DFT results

- orthorhombic InBiSb2Te6 (Imm2, orthorhombic): SevenNet-l3i5 (machine-learned potential) volume 33 Å³ per atom
- A15 niobium-germanium (Pm-3n, cubic): LDA volume 16 Å³ per atom [expt.: volume 17.25 Å³/atom (diffraction)]
- SnTi2O (Cmmm): LAK volume 16 Å³ per atom
- RbLiBr2 (Immm), -1.5% uniaxial strain along [100]: r²SCAN volume 31 Å³ per atom [expt.: unstrained RbLiBr2 (Cmcm): volume 31.56 Å³/atom (diffraction)]
- BaSrPtI (P21/m): r²SCAN volume 35 Å³ per atom
- monoclinic ordered Mg0.25Cd0.75Se0.25Te0.5S0.25 (Pm, monoclinic): HSE06 volume 31 Å³ per atom
- tetragonal Pd2NiTi (P4/mmm, tetragonal): LDA volume 13 Å³ per atom
- Hf2GeN (P63/mmc): PBEsol volume 15 Å³ per atom
- tetragonal Li2CsF3 (I4/mmm, tetragonal): LDA volume 12 Å³ per atom
- orthorhombic ZnTi2Ge3 (Amm2, orthorhombic), -2% biaxial strain in the (100) plane: PET-OMAD-S (machine-learned potential) volume 15 Å³ per atom
- Ag2HgGeTe4 (I-42m), +0.5% biaxial strain in the (100) plane: r²SCAN volume 32 Å³ per atom
- rhombohedral ordered K3AuSe1.5S0.5 (R3, rhombohedral): r²SCAN volume 34 Å³ per atom
- monoclinic antimony nitride (C2/m, monoclinic): r²SCAN+D3(BJ) volume 30 Å³ per atom
- K2NiF4-type MgRb2F4, +3% uniaxial strain along [100]: HSE06 volume 17 Å³ per atom
- orthorhombic NbTaHf (Imma, orthorhombic): PBEsol volume 19 Å³ per atom
- TiV4W (F-43m), +1% biaxial strain in the (001) plane: PBEsol volume 14 Å³ per atom
- Sn4Zn2SeTe5 (P3m1): PBEsol volume 27 Å³ per atom
- orthorhombic ZrHf2N (Immm, orthorhombic): r²SCAN+SOC volume 18 Å³ per atom
- Mg3CdO4 (P-43m): WC volume 13 Å³ per atom
- monoclinic Zr2HfN (C2, monoclinic), +1% uniaxial strain along [100]: MACE-MPA-0 (machine-learned potential) volume 18 Å³ per atom
- orthorhombic LaSbS2F2 (Pmn21, orthorhombic): optB88-vdW volume 19 Å³ per atom
- rhombohedral HgLi4P2 (R-3m, rhombohedral): r²SCAN volume 19 Å³ per atom
- tetragonal SnAuNi (I4/mmm, tetragonal): HSE06 volume 17 Å³ per atom
- rhombohedral ordered Sn0.375Si0.625 (R3m, rhombohedral), at 8 GPa: HSEsol volume 23 Å³ per atom